Calculated properties

Compound, Space group, Functional, r2SCAN E_g w/o SOC [eV], lab value
Mg2SbH, "P2_1/m, No. 11", r2SCAN meta-GGA, 2.08, -
CuIn2PS2, I-4m2, r2SCAN meta-GGA, 0.22, -
TlSbSeS, P-1, r2SCAN meta-GGA, 0.98, -
C10H8O6Pb, "C2/c, No. 15", r2SCAN meta-GGA, 4.26, -
pyrochlore Y2Ge2O7, "Fd-3m, No. 227", r2SCAN meta-GGA, 4.10, -
Y3O4Br, Cmcm, r2SCAN meta-GGA, 4.97, -
CsV2AsO8, "P-3, No. 147", r2SCAN meta-GGA, 3.05, -
ScSnNbO6, "P4_2nm, No. 102", r2SCAN meta-GGA, 2.67, -
Cs2PbGeBr6, Fm-3m, r2SCAN meta-GGA, 1.23, -
Cd3BeSe4, "P-43m, No. 215", r2SCAN meta-GGA, 1.68, -
C16H18FN, "C2, No. 5", r2SCAN meta-GGA, 2.71, -
chalcopyrite ZnSnAs2, -, r2SCAN meta-GGA, 0.39, band gap = 0.75 eV